Ga6CaSr (space group Imma); r²SCAN+rVV10; cell volume per atom 21.3 Å^3/atom
Lu2CaBaF10 (space group I4/mmm); DFT (r2SCAN); cell volume per atom 13.4 Å^3/atom
NaH (space group Fm-3m); DFT (r2SCAN); cell volume per atom 13.8 Å^3/atom [experiment: volume 14.53 Å³/atom (diffraction)]
Li5Si2 (space group R-3m); DFT (r2SCAN); cell volume per atom 14.3 Å^3/atom
KSbTe2 (space group P6_3/mmc); r²SCAN+rVV10; cell volume per atom 35.1 Å^3/atom
Cu4ThY (space group Imm2); DFT (r2SCAN); cell volume per atom 18.4 Å^3/atom
rock-salt RbCl (space group Fm-3m); hybrid DFT (HSE06); cell volume per atom 36.9 Å^3/atom [experiment: volume 35.63 Å³/atom (diffraction)]
Zn3Pt4PdMg2 (space group Pmmm); DFT (r2SCAN); cell volume per atom 14.6 Å^3/atom
NbCs2Br6 (space group Fm-3m); r²SCAN+rVV10; cell volume per atom 33.9 Å^3/atom
Mg2CaAs2 (space group P-3m1); HSE06+D3; cell volume per atom 22.1 Å^3/atom [experiment: volume 23.26 Å³/atom (diffraction)]
VGeAs (space group P4/nmm); DFT (r2SCAN); cell volume per atom 15.2 Å^3/atom
V6ON (space group R-3), NSP calculation; DFT (r2SCAN); cell volume per atom 11.3 Å^3/atom
AuMn2RbAs2 (space group I4/mmm); r²SCAN+rVV10; cell volume per atom 24.7 Å^3/atom
Lu2Si2O7 (space group Fd-3m); DFT (r2SCAN); cell volume per atom 9.8 Å^3/atom [experiment: Lu2Si2O7 (C2/m): volume 12.51 Å³/atom (293 K, diffraction)]
InPr3O (space group Pm-3m); DFT (r2SCAN); cell volume per atom 25.2 Å^3/atom [experiment: volume 24.73 Å³/atom (120 K, diffraction)]
Pt2LuB (space group P6_222); DFT (r2SCAN); cell volume per atom 15.8 Å^3/atom
Na4BaAsP (space group R3m); r²SCAN+rVV10; cell volume per atom 25.8 Å^3/atom
Bi5MnLa3 (space group P6_3/mcm); r²SCAN+rVV10; cell volume per atom 29.7 Å^3/atom [experiment: volume 29.46 Å³/atom (193 K, diffraction)]
TaKSiO5 (space group Imm2), NSP calculation; DFT (r2SCAN); cell volume per atom 13.8 Å^3/atom
Ir2BaGe2 (space group I4/mmm); DFT-PBEsol; cell volume per atom 20.4 Å^3/atom
GaGe2Te (space group R3m); r²SCAN+D4; cell volume per atom 26.5 Å^3/atom
ZrAg2Cl6 (space group P-31m); DFT (r2SCAN); cell volume per atom 24.4 Å^3/atom
Os2PbO4N2 (space group C2/m); DFT (r2SCAN); cell volume per atom 13.7 Å^3/atom
Hg5CuMg3 (space group I4mm); DFT (r2SCAN); cell volume per atom 19.9 Å^3/atom
Cs6OSe2 (space group P-3m1); HSE06+D3; cell volume per atom 35.8 Å^3/atom
AlCu2Mg (space group Fm-3m); DFT-PBEsol; cell volume per atom 13.7 Å^3/atom
ThPb (space group Fm-3m); DFT-PBEsol; cell volume per atom 32.8 Å^3/atom [experiment: ThPb (I41/amd): volume 29.15 Å³/atom (diffraction)]
NbCaAsSe (space group P6_3mc); hybrid DFT (HSE06); cell volume per atom 21.0 Å^3/atom
GaRbO2 (space group Pbca); DFT (r2SCAN); cell volume per atom 16.2 Å^3/atom
Pt3Sr4 (space group P4/mmm); DFT (r2SCAN); cell volume per atom 28.4 Å^3/atom
AlLiNa2F6 (space group C2/c); r²SCAN+rVV10; cell volume per atom 11.5 Å^3/atom [experiment: AlLiNa2F6 (P21/c): volume 10.63 Å³/atom (293 K, diffraction)]
alpha-GaLiO2; DFT (r2SCAN); cell volume per atom 8.8 Å^3/atom [experiment: GaLiO2 (Pna21): volume 10.75 Å³/atom (diffraction)]